Computed values

1. CGe5Si5Sn (No. 6): PBEsol length of lattice vector a 6.659 angstrom, lattice constant b 3.821 angstrom, unit cell dimension c 9.525 angstrom, crystal density 4.346 g/cm3, mean nearest-neighbour distance 2.258 angstrom, β (conventional cell) 90.18 deg
2. B2Nb (No. 194), at p = 8 GPa: PBEsol length of lattice vector a 3.010 angstrom, unit cell dimension c 14.45 angstrom, crystal density 6.708 g/cm3, mean nearest-neighbour distance 1.939 angstrom, average Nb-site bond length (10 nearest neighbors) 2.387 angstrom; vs lab value: B2Nb (hexagonal, P6/mmm) at ambient pressure: density 6.97 g/cm³
3. SnSiO4 (I41md), +1.2% biaxial strain in the (001) plane: r²SCAN length of lattice vector a 6.448 angstrom, unit cell dimension c 5.864 angstrom, crystal density 5.744 g/cm3, mean nearest-neighbour distance 1.811 angstrom, shortest Sn–neighbor distance in the first coordination shell 2.031 angstrom, longest Sn–X distance (X = first-shell neighbor) 2.047 angstrom
4. MoO6Ta3 (No. 146), -0.5% [0001] uniaxial strain: PBEsol length of lattice vector a 4.835 angstrom, unit cell dimension c 16.49 angstrom, crystal density 10.97 g/cm3, mean nearest-neighbour distance 2.085 angstrom, shortest Mo–neighbor distance in the first coordination shell 2.110 angstrom, longest Mo–X distance (X = first-shell neighbor) 2.147 angstrom
5. GeSi4C5 (I-4m2), +2.4% uniaxial strain along [110]: PBEsol length of lattice vector a 3.140 angstrom, unit cell dimension c 21.84 angstrom, crystal density 3.781 g/cm3, mean nearest-neighbour distance 1.905 angstrom, shortest Si–neighbor distance in the first coordination shell 1.894 angstrom, longest Si–X distance (X = first-shell neighbor) 1.903 angstrom
6. Ni2Hg3P10 (R3m): PBE length of lattice vector a 7.418 angstrom, unit cell dimension c 18.03 angstrom
7. Si4Ti3W (No. 6), -1% [100] uniaxial strain: PBEsol length of lattice vector a 4.873 angstrom, lattice constant b 3.667 angstrom, unit cell dimension c 6.356 angstrom, crystal density 6.429 g/cm3, mean nearest-neighbour distance 2.447 angstrom, shortest Si–neighbor distance in the first coordination shell 2.383 angstrom
8. CoMnP (No. 189), (0001) biaxial strain, ε = -1.2%: PBE length of lattice vector a 5.775 angstrom, unit cell dimension c 3.477 angstrom, crystal density 7.186 g/cm3, mean nearest-neighbour distance 2.254 angstrom, shortest Mn–neighbor distance in the first coordination shell 2.358 angstrom, longest Mn–X distance (X = first-shell neighbor) 2.698 angstrom
9. AlN3Ta2 (No. 187), at p = 4 GPa: LDA length of lattice vector a 2.874 angstrom, unit cell dimension c 8.212 angstrom, crystal density 12.19 g/cm3, mean nearest-neighbour distance 2.135 angstrom, average Al-site bond length (6 nearest neighbors) 2.084 angstrom
10. BiFeO6PbTi (No. 44), (001) biaxial strain, ε = +1%: r²SCAN length of lattice vector a 5.440 angstrom, lattice constant b 5.451 angstrom, unit cell dimension c 8.995 angstrom, crystal density 7.668 g/cm3, mean nearest-neighbour distance 1.986 angstrom, shortest Bi–neighbor distance in the first coordination shell 2.278 angstrom
11. Ba2O6TiZr (No. 38), (100) biaxial strain, ε = -2%: PBE length of lattice vector a 8.251 angstrom, lattice constant b 5.799 angstrom, unit cell dimension c 5.845 angstrom, crystal density 6.053 g/cm3, mean nearest-neighbour distance 2.132 angstrom, shortest Ba–neighbor distance in the first coordination shell 2.822 angstrom
12. Hf2N6Nb3Ti (No. 156): LDA length of lattice vector a 3.090 angstrom, unit cell dimension c 15.11 angstrom, crystal density 10.20 g/cm3, mean nearest-neighbour distance 2.171 angstrom, shortest Nb–neighbor distance in the first coordination shell 2.184 angstrom, longest Nb–X distance (X = first-shell neighbor) 2.215 angstrom
13. Rb3CrBr6 (I4/mmm), at 4 GPa: PBEsol length of lattice vector a 7.635 angstrom, unit cell dimension c 11.30 angstrom, crystal density 3.971 g/cm3, mean nearest-neighbour distance 2.637 angstrom, shortest Rb–neighbor distance in the first coordination shell 3.115 angstrom, longest Rb–X distance (X = first-shell neighbor) 3.178 angstrom
14. Ba2LaNbO6 (C2/m), -3% biaxial strain in the (100) plane: PBEsol length of lattice vector a 10.46 angstrom, lattice constant b 5.873 angstrom, unit cell dimension c 5.961 angstrom, crystal density 6.514 g/cm3, mean nearest-neighbour distance 2.145 angstrom, shortest La–neighbor distance in the first coordination shell 2.292 angstrom
15. Pb4S2SeTe (Cmmm), +1% uniaxial strain along [010]: PBEsol length of lattice vector a 8.627 angstrom, lattice constant b 12.33 angstrom, unit cell dimension c 4.306 angstrom, crystal density 7.971 g/cm3, mean nearest-neighbour distance 3.025 angstrom, shortest Se–neighbor distance in the first coordination shell 2.980 angstrom
16. Ta2O5 (Cm), -1.6% uniaxial strain along [001]: PBE length of lattice vector a 12.75 angstrom, lattice constant b 7.073 angstrom, unit cell dimension c 7.094 angstrom, crystal density 8.034 g/cm3, mean nearest-neighbour distance 1.947 angstrom, shortest Ta–neighbor distance in the first coordination shell 1.866 angstrom; vs lab value: unstrained Ta2O5 (phase not stated): density 8.2 g/cm³ (printed as specific gravity)
17. AuPdSn8 (No. 21): PBE length of lattice vector a 6.635 angstrom, lattice constant b 11.79 angstrom, unit cell dimension c 6.551 angstrom, crystal density 8.117 g/cm3, mean nearest-neighbour distance 2.843 angstrom
18. AlNa4O6V (No. 22): PBE length of lattice vector a 6.383 angstrom, lattice constant b 8.828 angstrom, unit cell dimension c 18.07 angstrom, crystal density 3.469 g/cm3, mean nearest-neighbour distance 2.022 angstrom
19. Br3Cl3Cs2Hf (No. 160), at p = 3 GPa: PBEsol length of lattice vector a 7.128 angstrom, unit cell dimension c 17.34 angstrom, crystal density 5.159 g/cm3, mean nearest-neighbour distance 2.724 angstrom, average Hf-site bond length (6 nearest neighbors) 2.503 angstrom
20. NaSnN (P63mc), -1% uniaxial strain along [0001]: PBEsol length of lattice vector a 3.324 angstrom, unit cell dimension c 10.78 angstrom, crystal density 5.016 g/cm3, mean nearest-neighbour distance 2.293 angstrom, shortest N–neighbor distance in the first coordination shell 2.199 angstrom, longest N–X distance (X = first-shell neighbor) 2.199 angstrom; vs lab value: unstrained NaSnN (P63mc): a = 3.331, c = 10.892 Å (220 K, diffraction)
21. MoN2Zr (No. 187), -1% [1-100] uniaxial strain: PBE length of lattice vector a 2.984 angstrom, unit cell dimension c 5.673 angstrom, crystal density 8.120 g/cm3, mean nearest-neighbour distance 2.189 angstrom, shortest N–neighbor distance in the first coordination shell 2.147 angstrom, longest N–X distance (X = first-shell neighbor) 2.572 angstrom
22. Ga2SeS, sheet: LDA length of lattice vector a 3.616 angstrom, mean nearest-neighbour distance 2.369 angstrom, vertical distance between the top and bottom atoms 4.644 angstrom, shortest Ga–neighbor distance in the first coordination shell 2.332 angstrom, longest Ga–X distance (X = first-shell neighbor) 2.410 angstrom
23. CuAu-ordered GaP0.5As0.5, +0.5% [001] uniaxial strain: PBEsol length of lattice vector a 3.917 angstrom, unit cell dimension c 5.573 angstrom, crystal density 4.765 g/cm3, mean nearest-neighbour distance 2.389 angstrom, shortest Ga–neighbor distance in the first coordination shell 2.374 angstrom, longest Ga–X distance (X = first-shell neighbor) 2.433 angstrom
24. ordered In0.2Ga0.8As (No. 82): r²SCAN length of lattice vector a 9.092 angstrom, unit cell dimension c 5.757 angstrom, crystal density 5.361 g/cm3, mean nearest-neighbour distance 2.472 angstrom
25. Ga2Li2Sr (No. 139), (001) biaxial strain, ε = +1%: PBEsol length of lattice vector a 4.843 angstrom, unit cell dimension c 9.232 angstrom, crystal density 3.696 g/cm3, mean nearest-neighbour distance 2.697 angstrom, longest Ga–X distance (X = first-shell neighbor) 2.661 angstrom, out-of-plane strain ε_⊥ for the (001) orientation -0.590 %
26. Y5Ni15B4 (P4/mmm): PBE length of lattice vector a 3.774 angstrom, unit cell dimension c 21.84 angstrom
27. CHfMo5N5 (No. 156), (0001) biaxial strain, ε = -0.75%: PBE length of lattice vector a 2.881 angstrom, unit cell dimension c 17.25 angstrom, crystal density 9.914 g/cm3, mean nearest-neighbour distance 2.184 angstrom, shortest Mo–neighbor distance in the first coordination shell 2.169 angstrom, longest Mo–X distance (X = first-shell neighbor) 2.216 angstrom
28. C5Ge5SiSn (No. 6), +0.5% [010] uniaxial strain: PBEsol length of lattice vector a 6.151 angstrom, lattice constant b 3.266 angstrom, unit cell dimension c 8.331 angstrom, crystal density 5.658 g/cm3, mean nearest-neighbour distance 1.932 angstrom, shortest C–neighbor distance in the first coordination shell 1.561 angstrom
29. TaWSe4 (P-6m2): PBE+D3(BJ) length of lattice vector a 3.363 angstrom, unit cell dimension c 12.55 angstrom, crystal density 9.197 g/cm3, mean nearest-neighbour distance 2.565 angstrom, shortest Ta–neighbor distance in the first coordination shell 2.582 angstrom, longest Ta–X distance (X = first-shell neighbor) 2.582 angstrom; vs lab value: W0.50Ta0.50Se2 (alloy, CdCl2 type, R-3m): density 8.999 g/cm³ (powder, X-ray density)
30. O6Pb2TiZr (No. 107): PBEsol length of lattice vector a 5.669 angstrom, unit cell dimension c 8.297 angstrom, crystal density 8.090 g/cm3, mean nearest-neighbour distance 2.051 angstrom, shortest Ti–neighbor distance in the first coordination shell 1.827 angstrom, longest Ti–X distance (X = first-shell neighbor) 2.185 angstrom
31. GeMoSi5W2 (No. 8), (001) biaxial strain, ε = +1.5%: PBE length of lattice vector a 12.33 angstrom, lattice constant b 4.660 angstrom, unit cell dimension c 4.564 angstrom, crystal density 8.726 g/cm3, mean nearest-neighbour distance 2.618 angstrom, shortest Si–neighbor distance in the first coordination shell 2.595 angstrom
32. Cs2NaAuCl6 (I4/mmm), +1.2% biaxial strain in the (110) plane: PBE length of lattice vector a 7.432 angstrom, unit cell dimension c 12.06 angstrom, crystal density 3.483 g/cm3, mean nearest-neighbour distance 2.701 angstrom, shortest Cl–neighbor distance in the first coordination shell 2.334 angstrom, longest Cl–X distance (X = first-shell neighbor) 2.619 angstrom